Computed values

| Crystal | Symmetry | Theory | Result | experiment |
|---|---|---|---|---|
| RbReO4 | I41/a | r²SCAN | density 4.94 g/cm³; cohesive energy 5.33 eV/atom | density = 4.99 g/cm³ (H0_4) |
| KEuS2 | R-3m | r2SCAN+rVV10 | volume 26.9 Å³/atom | volume = 26.45 Å³/atom (302 K, diffraction) |
| Ca3PbSe4 (calcium lead selenide) | Pm-3m, cubic | r²SCAN | density 4.92 g/cm³; energy above competing phases 12 meV/atom; cohesive energy 4.30 eV/atom | - |
| Li2Al2SeS3 | Pc | an optimally tuned hybrid (PBE-based) | tuned share of exact exchange at short range 42.3 %; spread of the Wannier function that it's tuned on 2.10 Å² | - |
| LiTm(TeO3)2 | R3 | r2SCAN+rVV10 | bulk modulus 32 GPa | - |
| Np2AgAu3Ge4 (neptunium silver gold germanide) | P-4m2, tetragonal | r²SCAN | largest atomic moment 3.92 μB; magnetisation 0.00 T; size of the spin polarisation at Fermi level 0.0 %; lead of parallel spins over the best other order -14 meV per magnetic atom | - |
| lithium fluorosilicate | P31c, trigonal | HSE | calculated band gap 10.64 eV | - |
| BeHPO4·5H2O | P1 | r2SCAN+rVV10 | formation energy -1.46 eV/atom | - |